DFT results

Within DFT (PBEsol), Ti6NiAs2 in P-62m is found to have a calculated E_gap of 0.00 eV.

Within DSH, Pb6MoW3O18 in R3 is found to have a calculated E_gap of 4.41 eV.

Within DD-RSH-CAM+SOC, lanthanum hafnate (La2Hf2O7) in P2_1 (in the unit cell of La2Ti2O7) is found to have a calculated E_gap of 6.78 eV. Experiment gives La2Hf2O7 (amorphous) an optical gap of 5.45 eV (film, indirect, annealed at 900 C, transmittance Tauc plot).

RbAlS2 in Immm was studied in hybrid DFT (HSE06), where its calculated E_gap equals 4.04 eV.

Within BEEF-vdW, Ga4NAs3 in Pmm2 is found to have a calculated E_gap of 0.00 eV.

Within hybrid DFT (HSE06), lutetium pyrosilicate (Lu2Si2O7) in C2/m (applied [001]–[010] shear of +3.38%) is found to have a calculated E_gap of 6.49 eV. Measurements on unstrained Lu2Si2O7 (C2/m) find an optical gap of 7.15 eV (10 K, exciton peak in synchrotron VUV luminescence excitation).

CdSn5Te6 in C2/m was studied in hybrid DFT (HSE06), where its calculated E_gap equals 0.00 eV.

Within hybrid DFT (HSE06), Ca2NiN2 in I4/mmm (applied [001]–[110] shear of +3.6%) is found to have a calculated E_gap of 2.47 eV.

Zr2TiCo3Cu6 in Fmmm (-0.8% isotropic strain within the (001) plane) was studied in DFT (PBEsol), where its calculated E_gap equals 0.00 eV.

Ti5Cr in Cmmm (applied [001]–[010] shear of +3%) was studied in DFT (PBEsol), where its calculated E_gap equals 0.00 eV.

Within DFT (LDA), C5H5NSe3 in P-1 (in the unit cell of C5H5NTe3) is found to have a calculated E_gap of 0.75 eV.

Within optB86b-vdW, NbRu5NiAl5 in I-4m2 is found to have a calculated E_gap of 0.00 eV.